{"formula": "ScHo3O6", "sg": "Ia-3", "xc": "HSE06", "remark": "4f levels left out", "calculated bandgap energy [eV]": 5.38}
{"formula": "CdAg2SiS4", "sg": "Pc", "xc": "r2SCAN+rVV10", "calculated bandgap energy [eV]": 1.86, "experiment": "CdAg2SiS4 (Pmn21): band gap = 2.56 eV (powder, diffuse reflectance)"}
{"formula": "Nb3BiO9", "sg": "P2_1/m", "case": "carriers: electrons", "xc": "HSE06", "smallest vertical energy difference, up to 5 eV, between the electron band and the next band near the conduction band edge in HSE06 [eV]": 0.06}
{"formula": "Ag2CdSiSe3S", "sg": "Cm", "xc": "DD-RSH-CAM", "calculated fundamental gap at the DD-RSH-CAM level [eV]": 2.00}
{"formula": "NaPtCu", "sg": "Imma", "case": "(101) surface", "xc": "RPBE", "CO adsorption energy (RPBE) [eV]": -1.60}
{"formula": "Fe3MnZr2", "sg": "R-3m", "xc": "r2SCAN", "net magnetic moment μ [μB per atom]": 1.18}
{"formula": "rock salt chromium nitride (331) surface", "xc": "r2SCAN+U", "surface energy σ [J m-2]": 3.34}
{"formula": "RbYMnWO6", "sg": "P21", "case": "(001) surface", "xc": "r2SCAN+U", "E_ads(H) on an anion [eV]": 0.25}
{"formula": "Os2Ce3Ge7", "sg": "Cmmm", "xc": "r2SCAN", "formation enthalpy [eV atom⁻¹]": -0.58}
{"formula": "inverse trirutile WCr2O6", "sg": "P4_2/mnm", "xc": "r2SCAN+U+rVV10", "net magnetic moment μ [μB per atom]": 0.00}
{"formula": "Cu10BaP4", "sg": "C2/m", "xc": "r2SCAN", "cell volume per atom [Å³ per atom]": 14.3}
{"formula": "FeMoO4Cl", "sg": "P4/nmm", "xc": "r2SCAN+U+rVV10", "incompressibility [GPa]": 47}